PBE predicts that trigonal HgMg3S3Se (space group P3m1, #156) (at the lattice parameters of HgCd3S3Se) has a mean electron effective mass of 0.13 m_e. PBE+rVV10L gives wurtzite InP (space group P63mc) a mean electron effective mass of 0.05 m_e. Measurements on InP (P63mc) find an electron mass of 0.078 m_e (nanostructure, along c, magneto-photoluminescence up to 29 T). PBE predicts that tetragonal InAgZr2O6 (space group I-42m, #121) has a mean electron effective mass of 0.31 m_e. r2SCAN+D3(BJ) gives sulvanite-type Cu3TaSe4 (space group P-43m) (+2.4% uniaxial strain along [111]) a mean electron effective mass of 1.05 m_e. LDA predicts that rhombohedral MgZnO2 (space group R3m, #160) has a mean electron effective mass of 0.25 m_e. revPBE gives trigonal Zn2SeTe (space group P3m1, #156) a mean electron effective mass of 0.09 m_e. PBE predicts that monoclinic MgZnSe2 (space group Cm, #8) (-2.4% [001] uniaxial strain) has a mean electron effective mass of 0.15 m_e. TPSS predicts that tetragonal barium metatitanate (remark: doubtful) has a mean electron effective mass of 0.66 m_e. Experiment gives it an electron mass of 6.5 m_e (n-type). r2SCAN gives monoclinic YInN2 (space group Cm, #8) a mean electron effective mass of 0.20 m_e. PBEsol gives orthorhombic perovskite calcium titanium trioxide (ε_biax = +1% in the (001) plane) a mean electron effective mass of 0.69 m_e. optB88-vdW predicts that rhombohedral InGaAl2O6 (space group R3, #146) (-1.5% [11-20] uniaxial strain) has a mean electron effective mass of 0.31 m_e. LDA predicts that orthorhombic AlBN2 (space group Pmc2_1, #26) has a mean electron effective mass of 0.70 m_e. r2SCAN predicts that Pb3SnTi2O9 (space group Cmmm) (remark: doubtful) has a mean electron effective mass of 1.30 m_e. r2SCAN gives YSc3Ga2N6 (space group P3m1) a mean electron effective mass of 0.33 m_e. LDA gives rhombohedral K5CuSb2 (space group R-3m, #166) (ε_biax = +2.4% in the (0001) plane) a mean electron effective mass of 0.18 m_e. PBEsol predicts that orthorhombic ZnGaAlO4 (space group Imma, #74) (ε_biax = -2.4% in the (001) plane) has a mean electron effective mass of 0.30 m_e.